Benchmark for KTeF5 (Pbcm)

Density. Calculations give 3.78 g/cm³ with r²SCAN+rVV10 and 3.58 g/cm³ with r2SCAN. Measurements give 3.547 g/cm³ (single crystal, 298 K, X-ray density).

Volume. Calculations give 16.43 Å³/atom with r²SCAN+rVV10 and 17.32 Å³/atom with r2SCAN. In the lab it is 17.39 Å³/atom (diffraction) and 17.48 Å³/atom (diffraction).